Simulation summary

In the lab, the (110) surface of Fe (Im-3m) shows a work function of 5 eV (single crystal, (110) face). According to MS2, the (110) surface of bcc Fe [Im-3m] (10.0 Å film) has an E_vac − EF of 4.85 eV.
According to DFT-LDA, the (100) surface plane of HfNiGeSi [Pmn2_1, orthorhombic] (7.8 Å thick film) has an E_vac − EF of 4.44 eV.
According to DFT (PBEsol), a two-dimensional (2D) nanosheet of HfPt3S3Te4Se has an E_vac − EF of 4.56 eV.
At the PBE+rVV10L level, the (100) surface plane of AuCu2Sn [Ama2, orthorhombic] (4.3 Å thick film) shows an E_vac − EF of 4.55 eV.
As measured, Pd2Si (P-62m) has a work function of 5.1 eV. According to DFT (PBE), the (10-10) surface plane of hexagonal Pd2Si (11.2 Å thick film) has an E_vac − EF of 4.59 eV.
According to DFT (PBEsol), the (010) surface plane of ordered W0.6Mo0.4 [Fmmm, orthorhombic] (8.9 Å thick film) has an E_vac − EF of 4.86 eV.
Experiment gives TiTe2 (1T-CdI2 type, P-3m1) a work function of 5.5 eV ((001) face, very-low-energy electron diffraction). According to DFT (PBEsol), the (001) surface plane of TiTe2 [Fd-3m, cubic] (10.8 Å thick film) has an E_vac − EF of 5.02 eV.
According to DFT (r2SCAN), the (110) surface of TiZrCN [P4/mmm] (11.2 Å film) has an E_vac − EF of 3.03 eV.
At the rVV10 level, the (001) surface plane of AlCu [C2/m, monoclinic] (13.0 Å thick film) shows an E_vac − EF of 4.60 eV.
According to DFT (PBE), the (110) surface plane of B2 NiMn (8.3 Å thick film) has an E_vac − EF of 4.55 eV.
According to PW91, the (10-10) surface plane of TiMoC2 [R-3m, rhombohedral] (3.5 Å thick film) has an E_vac − EF of 3.91 eV.
At the DFT (PBEsol) level, the (10-10) surface of V2C [P-3m1] (9.9 Å film) shows an E_vac − EF of 3.30 eV.
At the DFT (r2SCAN) level, the (010) surface plane of Ti5VC6 [C2/m, monoclinic] (9.0 Å thick film) shows an E_vac − EF of 3.67 eV.
According to DFT (PBE), a slab cut parallel to the (001) plane of NiH (ca. 7 Å thick, outermost nickel exchanged for vanadium) has an E_vac − EF of 4.12 eV.
According to DFT (PBEsol), the (100) surface plane of Ge3C [P-4m2, tetragonal] (12.7 Å thick film) has an E_vac − EF of 4.44 eV.
As measured, Hg (solid, R-3m) has a work function of 4.43 eV (polycrystal, 173 K). At the DFT (PBEsol) level, the (11-20) surface of Hg [P63/mmc] (16.2 Å film) shows an E_vac − EF of 4.66 eV.